Lattice constant a: theory against experiment

### NpO2 (Fm-3m)
| source | value | notes |
|---|---|---|
| PBEsol | 5.326 Å | calculated |
| expt. | 5.42 Å | CaF2 type (C1) |
| expt. | 5.425 Å | cubic |
| expt. | 5.43 Å | fluorite, 298 K |

### SiO2 (P6222)
| source | value | notes |
|---|---|---|
| PBEsol | 5.083 Å | calculated |
| PBE | 5.107 Å | calculated |
| HSE06 | 5.064 Å | calculated |
| LDA | 5.042 Å | calculated |
| r²SCAN | 5.062 Å | calculated |
| expt. | 5.01 Å | high quartz (hexagonal), high-temperature form |

### NdCo2As2 (I4/mmm)
| source | value | notes |
|---|---|---|
| PBEsol | 3.94 Å | calculated |
| expt. | 4.006 Å | 295 K, powder X-ray diffraction |

### Cs2NaYbCl6 (Fm-3m)
| source | value | notes |
|---|---|---|
| PBEsol | 10.58 Å | calculated |
| HSE06 | 10.74 Å | calculated |
| expt. | 10.677 Å | elpasolite (cubic K2NaAlF6 type), powder X-ray diffraction |

### TmFe4B (P6/mmm)
| source | value | notes |
|---|---|---|
| PBE | 5.023 Å | calculated |
| expt. | 5.031 Å | CeCo4B type, 298 K |
| expt. | 5.023 Å | CeCo4B type, 298 K |

### U2Pd2Sn (P4/mbm)
| source | value | notes |
|---|---|---|
| PBEsol | 7.43 Å | calculated |
| expt. | 7.603 Å | X-ray diffraction |

### scheelite-type HoVO4
| source | value | notes |
|---|---|---|
| PBEsol | 5.002 Å | calculated |
| expt. | 5.021 Å | powder, X-ray diffraction |

### ErCu2Si2 (I4/mmm)
| source | value | notes |
|---|---|---|
| PBEsol | 3.922 Å | calculated |
| expt. | 3.937 Å | ThCr2Si2 type, powder, 300 K, X-ray diffraction |

### Lu4PtCd (F-43m)
| source | value | notes |
|---|---|---|
| r²SCAN | 13.34 Å | calculated |
| PBEsol | 13.17 Å | calculated |
| expt. | 13.34 Å | Guinier powder X-ray diffraction |

### hexagonal CsMgCl3 (P63/mmc)
| source | value | notes |
|---|---|---|
| r²SCAN | 7.289 Å | calculated |
| HSE06 | 7.386 Å | calculated |
| PBE | 7.447 Å | calculated |
| expt. | 7.269 Å | - |

### Th3As4 (I-43d)
| source | value | notes |
|---|---|---|
| r²SCAN | 8.905 Å | calculated |
| HSE06 | 8.854 Å | calculated |
| expt. | 8.843 Å | Th3P4 type |
| expt. | 8.842 Å | - |
| expt. | 8.85 Å | Th3P4 type |

### δ-YH2
| source | value | notes |
|---|---|---|
| HSE06 | 5.19 Å | calculated |
| PBE | 5.206 Å | calculated |
| LDA | 5.114 Å | calculated |
| r²SCAN | 5.201 Å | calculated |
| PBE0 | 5.19 Å | calculated |
| expt. | 5.195 Å | cubic |
| expt. | 5.2 Å | fcc (beta phase, fluorite type), 300 K, quoted from earlier experiments |
| expt. | 5.21 Å | β (fluorite), 300 K |
| expt. | 5.203 Å | powder, minor phase in hydrogen-cycled Mg-Ni-Cu-Y alloy, XRD full-pattern fit |